crystal, space group, method, result, experiment
tetragonal Y2HfSi, I4/mcm, r²SCAN, cell volume per atom 26.5 A^3/atom, -
orthorhombic ordered W0.5Mo0.5N2, Pmmn, r²SCAN+rVV10, cell volume per atom 9.4 A^3/atom, -
TiP3N6, P43212, "a learned potential, on a structure that the potential relaxed and DFT didn't", "MLIP-relaxed volume (no DFT relaxation) 11.73 A^3/atom; MLFF formation energy E_form of the MLFF-optimised structure without DFT re-optimisation -0.546 eV per atom; machine-learned force field energy above the hull of competing phases (MLFF-optimised geometry, not optimised by DFT) 71 meV atom⁻¹", -
trigonal PdGeAs2, P-3m1, r²SCAN+rVV10, magnetic moment per atom 0.00 μB/atom, -
rhombohedral Al7Te10, R32, HSE, calculated smallest direct gap 2.16 eV, -
tetragonal Ag2HgSiS4, I-4, r²SCAN+rVV10, ρ_calc 5.38 g/cm³; formation energy with respect to competing phases -2 meV atom⁻¹; cohesion energy 3.44 eV per atom, -
monoclinic Sn2O4Se, P21, r²SCAN+rVV10, ρ_calc 6.08 g/cm³; formation energy with respect to competing phases 80 meV atom⁻¹; cohesion energy 4.60 eV per atom, -
monoclinic RhInSb2, C2/c, r²SCAN+rVV10, cell volume per atom 23.7 A^3/atom, -
Ag2InGaSe4, I-4, HSE, calculated band gap 1.18 eV, "AgGa0.5In0.5Se2 (alloy, I-42d): band gap 1.4 eV (optical transmission edge)"
triclinic Cs40Na10CrAg9Bi20, P-1, HSE, calculated band gap 0.70 eV, -
monoclinic NiCoSe4, P2/m, r²SCAN, magnetic moment per atom 0.00 μB/atom, -
hexagonal ordered HfTe0.5Se0.5, P-6m2, r²SCAN, magnetic moment per atom 0.00 μB/atom, -